First-principles data

Formula & Symmetry & Method & Volume [Å³ per atom] & lab value \\
\hline
Lu2 O5 Ti1 & C2/c, #15 & GGA-PBE & 12.9 & - \\
Mn5 O12 Zn3 & P1, #1 & GGA-PBE & 10.0 & - \\
Na3 P1 S4 & I-43m, #217 & r²SCAN+rVV10 & 20.7 & Na3 P1 S4 (P-421c): volume = 21.44 Å³/atom (300 K, diffraction) \\
B1 Nb5 Pt3 & P63/mcm, #193 & r²SCAN & 15.8 & - \\
Br3 C2 N3 & P21, #4 & r²SCAN+D4 & 20.9 & - \\
Br1 I3 Rb4 & R-3m, #166 & r²SCAN+rVV10 & 39.9 & - \\
Mn1 Ni1 Si1 & P63/mmc, #194 & r²SCAN+rVV10 & 11.8 & - \\
Nb2 Sn1 Ti1 & P42/mmc, #131 & GGA-PBE & 18.6 & - \\